Simulation summary

Q: What does GFN1-xTB (tight binding) give for Ag2I3 (R-3c)?
A: The lowest optical phonon at the zone centre (negative if imaginary) is -47.32 cm⁻¹.

Q: What does PET-OMat-S+D3(BJ) (machine-learned potential) give for SnPbRb2Cl6 (P4/mmm, #123)?
A: The lowest optical phonon at the zone centre (negative if imaginary) is -34.23 cm⁻¹.

Q: What does PBE give for NaGe2N3 (Cmc2_1, #36) (-2.25% axial strain along [010] at fixed cross-section)?
A: The lowest optical phonon at the zone centre (negative if imaginary) is 144.6 cm⁻¹, the mean electronic relative permittivity is 5.089 and the long-wavelength refractive index (mean over directions) is 2.256.

Task: estimate the MACE-MPA-0 (machine-learned potential) result for NbGaSr2O6 (P4/mmm, #123).
Answer: lowest optical phonon at the zone centre (negative if imaginary) -37.54 cm⁻¹

Task: estimate the MACE-MPA-0+D3(BJ) (machine-learned potential) result for Sn4S5Se3 (Pm, #6) (50% unlike-species pairs, Pm ordering).
Answer: lowest optical phonon at the zone centre (negative if imaginary) 29.61 cm⁻¹

Task: estimate the vdW-DF-cx result for GaN (gallium mononitride) (uniaxial strain ε = +0.5% along [11-20]).
Answer: lowest optical phonon at the zone centre (negative if imaginary) 141.3 cm⁻¹

Q: What does PET-OMat-S (machine-learned potential) give for TlGaCr4C2 (P-6m2, #187)?
A: The lowest optical phonon at the zone centre (negative if imaginary) is 52.51 cm⁻¹.

Task: estimate the PBE result for half-Heusler PtZrGe (F-43m, #216) (constrained to the TiPtGe lattice).
Answer: lowest optical phonon at the zone centre (negative if imaginary) 206.9 cm⁻¹, mean electronic relative permittivity 16.27, long-wavelength refractive index (mean over directions) 4.034 and birefringence (extraordinary less ordinary index) 0.000

Task: estimate the PBEsol result for SrPbSe2 (R-3m).
Answer: lowest optical phonon at the zone centre (negative if imaginary) 56.11 cm⁻¹

Q: What does MACE-MPA-0 (machine-learned potential) give for GaInAsBi (P3m1, #156) (constrained to the GaInAsSb lattice)?
A: The lowest optical phonon at the zone centre (negative if imaginary) is 31.43 cm⁻¹.

Task: estimate the PBE result for Si9Ge3N16 (P1, #1) (biaxially strained by -1% in the (100) plane).
Answer: lowest optical phonon at the zone centre (negative if imaginary) 150.2 cm⁻¹, mean electronic relative permittivity 4.490 and long-wavelength refractive index (mean over directions) 2.119

Q: What does PBE give for Pb2ZrTiO6 (lead zirconate titanate 50/50) (R3m, #160)?
A: The lowest optical phonon at the zone centre (negative if imaginary) is -45.69 cm⁻¹, the mean electronic relative permittivity is 6.683, the long-wavelength refractive index (mean over directions) is 2.585 and the birefringence (extraordinary less ordinary index) is -0.116.
Experimentally, PbZr0.5Ti0.5O3 (alloy, P4mm) has a refractive index of 2.54 (film, ellipsometry at 633 nm). Experimentally, PbZr0.5Ti0.5O3 (perovskite, P4mm) has an electronic permittivity of 5.64 (film, spectroscopic ellipsometry).

Q: What does PBEsol give for w-boron nitride (uniaxial strain ε = -2% along [11-20])?
A: The lowest optical phonon at the zone centre (negative if imaginary) is 467.9 cm⁻¹ and the mean electronic relative permittivity is 4.638.
Experimentally, unstrained BN (phase not stated) has an electronic permittivity of 4.5.

Q: What does PBE give for chalcopyrite AgAlSe2 (I-42d)?
A: The lowest optical phonon at the zone centre (negative if imaginary) is 29.05 cm⁻¹.

Q: What does PBE+U give for tetragonal barium titanium oxide (P4mm, #99) (biaxially strained by +0.8% in the (100) plane)?
A: The lowest optical phonon at the zone centre (negative if imaginary) is 33.01 cm⁻¹.

Q: What does PBE give for KBBF (KBe2BO3F2) (R32)?
A: The lowest optical phonon at the zone centre (negative if imaginary) is 79.74 cm⁻¹, the mean electronic relative permittivity is 2.159, the long-wavelength refractive index (mean over directions) is 1.470 and the birefringence (extraordinary less ordinary index) is -0.091.
Experiment gives it a refractive index of 1.487 (at 400 nm, in the basal plane) and a size of the birefringence of 0.088 (at 400 nm, optically negative).

Task: estimate the PBE+D3(BJ) result for wurtzite zinc telluride.
Answer: lowest optical phonon at the zone centre (negative if imaginary) 36.61 cm⁻¹

Q: What does GFN1-xTB (tight binding) give for Ag4Br3Cl (Pm-3m, #221)?
A: The lowest optical phonon at the zone centre (negative if imaginary) is 19.35 cm⁻¹.

Q: What does PET-MAD-S 1.6 (machine-learned potential) give for ZnCdS2 (R3m, #160)?
A: The lowest optical phonon at the zone centre (negative if imaginary) is 51.92 cm⁻¹.

Q: What does PET-OMat-S (machine-learned potential) give for Sn2SSe (R-3m)?
A: The lowest optical phonon at the zone centre (negative if imaginary) is -41.96 cm⁻¹.

Task: estimate the PBE result for wurtzite BP (P63mc) (+2% biaxial strain in the (0001) plane, other dimensions held).
Answer: lowest optical phonon at the zone centre (negative if imaginary) 213.8 cm⁻¹ and mean electronic relative permittivity 9.093
Experiment gives unstrained BP (zinc-blende, F-43m) an electronic permittivity of 8.2.

Q: What does SevenNet-l3i5 (machine-learned potential) give for Mn2SiO4 (dimanganese silicate) (Fd-3m, #227) (remark: not the ground state)?
A: The lowest optical phonon at the zone centre (negative if imaginary) is 62.81 cm⁻¹.

Q: What does r²SCAN give for a sheet of GaTe (+1.5% biaxial strain in its plane)?
A: The lowest optical phonon at the zone centre (negative if imaginary) is 46.27 cm⁻¹.

Task: estimate the PET-MAD-S 1.6 (machine-learned potential) result for AlSr4SbO8 (C2/m, #12).
Answer: lowest optical phonon at the zone centre (negative if imaginary) 106.3 cm⁻¹